Simulation summary

## Nb<sub>2</sub>O<sub>5</sub> [Pbam]
PET-OMAD-S (machine-learned potential) results
mean atomic volume: 18 Å³/atom
lab value: Nb2O5 (C2/c): volume = 11.91 Å³/atom (diffraction)

## ZrVSSe<sub>3</sub> [P3m1]
rev-vdW-DF2 results
mean atomic volume: 22 Å³/atom

## ScInCu<sub>2</sub>O<sub>4</sub> [P2/m]
LDA results
mean atomic volume: 13 Å³/atom

## MoZrCN [P4/mmm]
AM05 results
mean atomic volume: 11 Å³/atom

## TiSnPb<sub>2</sub>O<sub>6</sub> [P4/mmm]
LDA results
mean atomic volume: 12 Å³/atom

## NiPtGeSi [Pmn2<sub>1</sub>], under biaxial strain of +1.6% in the (100) plane
PET-MAD-S 1.6 (machine-learned potential) results
mean atomic volume: 14 Å³/atom

## Ag<sub>7</sub>Li [Fm-3m], ε_[110] = +1.6%, uniaxial
GFN1-xTB (tight binding) results
mean atomic volume: 18 Å³/atom

## zinc-blende GaP [F-43m]
PBE+D4 results
mean atomic volume: 20 Å³/atom
lab value: volume = 20.24 Å³/atom (diffraction)

## Ga<sub>3</sub>AlO<sub>6</sub> [R3], under biaxial strain of +2% in the (0001) plane
PBE results
mean atomic volume: 10 Å³/atom

## TlNaSb<sub>2</sub>Se<sub>4</sub> [C2/m]
PBE results
mean atomic volume: 28 Å³/atom

## cubic perovskite TiSrO<sub>3</sub>
PBE results
mean atomic volume: 12 Å³/atom
lab value: volume = 11.91 Å³/atom (diffraction)

## Ge<sub>4</sub>S<sub>5</sub>Se<sub>3</sub> [Pm]
PBE+D3(BJ) results
mean atomic volume: 20 Å³/atom

## FeRbCs<sub>3</sub>O<sub>3</sub> [P-1]
PBE+U results
mean atomic volume: 27 Å³/atom

## PbInLi<sub>2</sub> [Fm-3m]
AM05 results
mean atomic volume: 20 Å³/atom

## wurtzite AlN, ε_[11-20] = -0.75%, uniaxial
PBEsol results
mean atomic volume: 10 Å³/atom
lab value: unstrained AlN (P63mc): volume = 10.43 Å³/atom (diffraction)

## MoWN<sub>2</sub> [P3m1], ε_[11-20] = +1.2%, uniaxial
PET-OMAD-S (machine-learned potential) results
mean atomic volume: 10 Å³/atom